With r2SCAN+U+rVV10, we obtain for VO [P-6m2] a theoretical lowest direct bandgap of 2.28 eV. Calculations on LaCuSeS [P1, #1] with HSE yield a theoretical lowest direct bandgap of 1.81 eV. Calculations on cesium gallium oxide (CsGaO2) [Fd-3m, #227] with HSE yield a theoretical lowest direct bandgap of 4.84 eV. With HSE, we obtain for silver zinc indium telluride (AgZn2InTe4) [I-42m, #121] a theoretical lowest direct bandgap of 1.53 eV. With HSE, we obtain for lithium lanthanum niobium oxide (LiLa2NbO6) [P2_1/c, #14] a theoretical lowest direct bandgap of 5.23 eV, a density of 6.11 g cm⁻³ and a formation energy with respect to competing phases of 12 meV per atom. Calculations on PbBr2 [P-3m1] with HSEsol yield a theoretical lowest direct bandgap of 3.44 eV and a density of 5.54 g cm⁻³. When PbBr2 (Pnma) is measured, the optical gap is 3.93 eV (8 K, two-photon excitation spectroscopy) and the density is 6.68 g/cm³. With GGA-PBE, we obtain for barium beryllium phosphide (BaBe2P2) [P-3m1, #164] a theoretical lowest direct bandgap of 0.54 eV. With r²SCAN, we obtain for cesium tin fluoride (Cs3SnF5) [Pm, #6] a theoretical lowest direct bandgap of 4.17 eV. With r2SCAN+U, we obtain for cobalt aluminate spinel a theoretical lowest direct bandgap of 4.11 eV. In experiments on CoAl2O4 (Fd-3m), the band gap is 3.9 eV (powder, nanostructure, diffuse reflectance). Calculations on lithium beryllium chloride (LiBeCl3) [C2/m, #12] with r2SCAN0 yield a theoretical lowest direct bandgap of 8.83 eV, a density of 1.95 g cm⁻³ and a formation energy with respect to competing phases of 30 meV per atom. Calculations on sodium vanadium molybdenum oxide (NaVMoO6) [Cm, #8] with HSE yield a theoretical lowest direct bandgap of 4.28 eV. With PBE0, we obtain for rubidium potassium magnesium fluoride (RbKMg2F6) [P4/mmm, #123] a theoretical lowest direct bandgap of 10.46 eV, a density of 3.61 g cm⁻³ and a formation energy with respect to competing phases of 1 meV per atom. With HSE, we obtain for hafnium triselenide [P2_1/m, #11] a theoretical lowest direct bandgap of 1.30 eV. Calculations on boron trifluoride [Cmcm, #63] with HSE yield a theoretical lowest direct bandgap of 10.86 eV. With r²SCAN, we obtain for ZnAlO(PO4) [C2/m, #12] a theoretical lowest direct bandgap of 4.79 eV. Calculations on rubidium chromium fluoride (RbCr2F6) [P2/m, #10] with r2SCAN+U yield a theoretical lowest direct bandgap of 0.62 eV. Calculations on sodium barium orthovanadate [P3m1, #156] with HSE yield a theoretical lowest direct bandgap of 5.45 eV. With HSE, we obtain for CuBO2 [R-3m, #166] a theoretical lowest direct bandgap of 3.28 eV. With HSE, we obtain for beryllium gallium telluride (BeGa2Te4) [I-4, #82] a theoretical lowest direct bandgap of 1.89 eV. Calculations on Na6Si2O7 [P1] with LDA yield a theoretical lowest direct bandgap of 3.19 eV. Calculations on K2Na(NO3)3 [P3_1, #144] with r2SCANh yield a theoretical lowest direct bandgap of 4.70 eV, a density of 2.25 g cm⁻³ and a formation energy with respect to competing phases of 16 meV per atom. With HSE, we obtain for RbSiON [Iba2, #45] a theoretical lowest direct bandgap of 5.04 eV. Calculations on BaTe2O6 [Cmcm, #63] with GGA-PBE yield a theoretical lowest direct bandgap of 2.12 eV. Calculations on the Cs-Tl-In compound Cs3Tl2In [I4/mmm, #139] with GGA-PBE yield a theoretical lowest direct bandgap of 0.24 eV.